crystal & symmetry & case & functional & remark & highest-frequency Γ mode without LO–TO splitting [1/cm] & lab value \\
\hline
BaFeHfO₄ & I4mm, No. 107 & - & PET-OMat-S (machine-learned potential) & without LO-TO splitting & 647 & - \\
WMoN2 & P-3m1 & - & PET-OMAD-S (machine-learned potential) & without LO-TO splitting & 629 & - \\
In₃AlGaP₅ & Cm, No. 8 & - & MACE-MPA-0 (machine-learned potential) & without LO-TO splitting & 402 & - \\
Mo2SSe2Te & P3m1 & at 4 GPa & PBE+D3(BJ) & without LO-TO splitting & 435 & - \\
LiPd₂Sn & Fm3̄m, No. 225 & - & DFT-r2SCAN & without LO-TO splitting & 339 & - \\
TaWNb & P3m1, No. 156 & - & PET-OMat-S (machine-learned potential) & without LO-TO splitting & 186 & - \\
NiS & P4₂/mmc, No. 131 & - & DFT-PBE & without LO-TO splitting & 399 & NiS (R3m): highest zone-centre phonon 370 cm⁻¹ (Raman) \\
PtPdAu₂ & P2/m, No. 10 & - & EAM (force field) & without LO-TO splitting & 175 & - \\